compound  symmetry  system  measured  theory  remark  result
Bi2RuAlO6  C2/m  -  -  DFT (PBEsol)  -  calculated bandgap 0.00 eV
Pb2SrF6  I4/mmm  -  -  DFT (PBE)  without LO-TO splitting  highest optical phonon frequency at Γ 391 1/cm
Mg3CdO4  Pm-3m  at 4.5 GPa  -  DFT (PBEsol)  -  mean atomic volume 10.3 Å3/atom
YScTa2O8  C2  +4.5% shear deformation between [100] and [010]  -  DFT-LDA  -  E_strain 4.812 meV per atom; shear component of the stress tensor 3.056 GPa
In2PAs  P-4m2  +2% biaxial strain in the (110) plane  -  DFT (PBE)  without LO-TO splitting  highest optical phonon frequency at Γ 274 1/cm
PtSSe  P-1  ordered, space group P-1, 54% unlike pairs  -  PET-OMAD-S (machine-learned potential)  doubtful: it includes the strain energy of another functional's geometry  ΔE relative to the C2/m configuration 1.865 meV per atom
Ga5AlSb6  P31m  -  -  PET-OMat-S (machine-learned potential)  -  softest optical mode frequency at q = 0 (negative if unstable) 41.78 1/cm
Li7AgO4  P-43m  -  -  DFT (PBE)  -  calculated minimum direct band gap 2.528 eV
Mo2SSe3  P3m1  under biaxial strain of +1.5% in the (0001) plane  -  GW (G₀W₀@PBE)  -  calculated bandgap 0.94 eV
AgCuTa2O6  R32  +1% [0001] uniaxial strain  -  optB86b-vdW  doubtful: it includes the strain energy of another functional's geometry  E_strain 0.486 meV per atom
double perovskite MgLa2TiO6  -  at 9 GPa  MgLa2TiO6 (P21/c) at ambient pressure: volume = 12.10 Å³/atom (diffraction)  DFT (PBE)  -  mean atomic volume 11.8 Å3/atom
CoCrO4  Cmcm  under biaxial strain of +0.8% in the (010) plane  -  MACE-MPA-0 (machine-learned potential)  -  E_strain 0.712 meV per atom; avg. in-plane stress (+ = tension) 1.099 GPa
ilmenite-type MgSnO3  R-3  -  -  PET-OMat-S (machine-learned potential)  -  elastic stiffness c44 65.06 GPa; Poisson's ratio (Voigt–Reuss–Hill average) 0.276; v_L (polycrystal) 6.613 km s⁻¹; transverse acoustic velocity v_T in polycrystalline form 3.677 km s⁻¹; θ_D from the mean sound velocity 536.5 K
GeSi3O8  P3  -1.6% [0001] uniaxial strain  -  DFT (PBEsol)  -  ⟨ε_⊥⟩ 0.621 %
W2MoVS8  Pmm2  -1% [001] uniaxial strain  -  PBE+D3(BJ)  -  longest center-to-vertex distance in the Mo coordination polyhedron 2.388 angstrom; ⟨ε_⊥⟩ 0.173 %
Se  Pbam  -  Se (hexagonal-rhombohedral (grey, metallic), P3121): density = 4.82 g/cm³  PBE+D3(BJ)  -  crystal density 5.919 g/cm^3; average nearest-neighbor distance 2.578 angstrom; a 4.010 angstrom; unit cell dimension b 7.936 angstrom; lattice parameter c 2.784 angstrom; d_min(Se–any atom) 2.578 angstrom
HgTe  F-43m  +2.4% uniaxial strain along [001]  -  DFT (PBEsol)  -  softest optical mode frequency at q = 0 (negative if unstable) 107.2 1/cm
W5Ge3  P63/mcm  -0.5% biaxial strain in the (10-10) plane  -  DFT (PBE)  -  density of electronic states g(E) within roughly 0.4 eV on either side of the Fermi level 0.679 states/eV per atom
AlNbP2Cl2  P2/m  -  -  r2SCAN+rVV10  doubtful  density of electronic states g(E) within roughly 0.2 eV on either side of the Fermi level 0.518 states/eV per atom
Na2LaYO4  C2/m  -3% [100] uniaxial strain  -  LDA (VWN)  -  reciprocal of the direction-averaged inverse hole effective mass 1.443 m0
Sn2GePb  R3m  -  -  DFT (PBE)  -  crystal density 6.104 g/cm^3; average nearest-neighbor distance 2.766 angstrom; a 4.633 angstrom; lattice parameter c 22.71 angstrom; avg. NN distance at the Pb site (4 neighbors) 2.857 angstrom
Ag2CuSn  Pmm2  -  -  PET-OMAD-S (machine-learned potential)  -  formation energy per atom 0.01 eV atom⁻¹
tetradymite-type Sb2SeTe2  -  under biaxial strain of +1.5% in the (0001) plane  -  MACE-MPA-0+D3(BJ) (machine-learned potential)  -  softest optical mode frequency at q = 0 (negative if unstable) 53.81 1/cm
TiO2  P3221  under biaxial strain of +0.8% in the (0001) plane  unstrained TiO2 (P42/mnm): volume = 10.40 Å³/atom (diffraction)  Buckingham (force field)  -  mean atomic volume 21.5 Å3/atom
ZrTiSn2S8  C2/m  -1.2% biaxial strain in the (001) plane  -  r2SCAN meta-GGA  -  longest center-to-vertex distance in the Sn coordination polyhedron 2.603 angstrom; strain perpendicular to the (001) plane 0.509 %
Mo2RuN3  P-6m2  -  -  DFT (PBEsol)  -  formation energy per atom -0.17 eV atom⁻¹
TiCrSe2  P-3m1  on the lattice of TiCrS2  -  DFT (PBEsol)  -  density of electronic states g(E) within roughly 0.2 eV on either side of the Fermi level 0.764 states/eV per atom; average Fermi velocity 3.087 10⁵ m/s; spin polarization near E_F -13.17 %; largest single-site spin moment (m_max) 2.573 μ_B
body-centered cubic Ir  -  -  -  DFT (PBE)  doubtful  magnetic moment 0.48 μB/atom
Ca2Cr2O5  Pbam  -  -  r2SCAN meta-GGA  not the ground state  crystal density 4.189 g/cm^3; average nearest-neighbor distance 2.006 angstrom; a 5.348 angstrom; unit cell dimension b 10.03 angstrom; lattice parameter c 3.903 angstrom; avg. NN distance at the Cr site (5 neighbors) 1.933 angstrom
BiSeCl  Pnma  on the lattice of BiSCl  -  PBE+D3(BJ)  -  average nearest-neighbor distance 2.813 angstrom; avg. NN distance at the Se site (3 neighbors) 2.782 angstrom
Li2SnWO6  R3  -  -  LAK  -  reciprocal of the direction-averaged inverse hole effective mass 2.601 m0
HfSeTe  P2/m  -1.2% uniaxial strain along [100]  -  PBE+D3(BJ)  -  E_strain 0.567 meV per atom; uniaxial tensile stress (negative in compression) -0.494 GPa